Computed values

H2NiO2 in P-3m1 / r2SCAN+rVV10 / hole mass (harmonic mean over directions) 1.261 m_e / largest spin moment on one atom 1.686 μB [measured: ordered moment = 2 μB (beta, brucite type, powder, for Ni, neutron diffraction)]
tetragonal LiBaGaP<sub>2</sub> in No. 119 / PBE+D3 / hole mass (harmonic mean over directions) 0.247 m_e
monoclinic ThTe<sub>3</sub> in No. 11, 2D form, thickness 1 layer / rVV10 / hole mass (harmonic mean over directions) 0.515 m_e
monoclinic AlSe in No. 12, 2D form, 3-layer-thick film / rev-vdW-DF2 / hole mass (harmonic mean over directions) 1.075 m_e